First-principles data

orthorhombic MoBr3 (Pmmn, #59) by r2SCAN -> formation enthalpy -0.81 eV per atom [expt.: MoBr3 (phase not stated): formation enthalpy -284 kJ/mol (298 K)]
V2AlC MAX phase (P6_3/mmc, #194) by r²SCAN+D4 -> longitudinal wave velocity vl 8.71 km/s, transverse sound velocity 5.32 km/s, Debye temperature 769 K [expt.: longitudinal speed of sound 7.989 km/s (polycrystal, ultrasonic speeds of sound), transverse speed of sound 4.913 km/s (polycrystal, ultrasonic speeds of sound), Debye temperature 658 K (polycrystal, calorimetric, low-temperature heat capacity)]
monoclinic NaBa2Cu3S5 (C2/m, #12) by RPBE -> volume 22.7 Å³ per atom [expt.: volume 21.35 Å³/atom (293 K, diffraction)]
orthorhombic InI (Cmcm, #63) by B3LYP (remark: it relaxed far from the starting structure) -> formation enthalpy -0.69 eV per atom [expt.: formation enthalpy -116.3 kJ/mol, or -0.6027 eV/atom (298 K)]
Fe3Al2Si3O12 garnet by vdW-DF3-opt2 -> formation enthalpy -2.40 eV per atom [expt.: formation enthalpy -5267 kJ/mol (almandine, 298 K)]
rock-salt HfN (Fm-3m) by AM05 -> elastic stiffness constant C33 648 GPa, elastic stiffness constant C44 121 GPa, elastic stiffness constant C66 121 GPa [expt.: C44 150 GPa (rock salt)]
Dy3Ga5O12 garnet by r2SCAN (remark: of the electrons alone, at long wavelengths) -> index of refraction 1.96, birefringence Δn 0.000
rock-salt CsH (Fm-3m) by PET-OMat (a learned potential that was trained on PBE), at its own relaxed structure and not DFT's -> formation enthalpy -0.16 eV per atom [expt.: formation enthalpy -54.2 kJ/mol (at 298 K, from a table of recommended values)]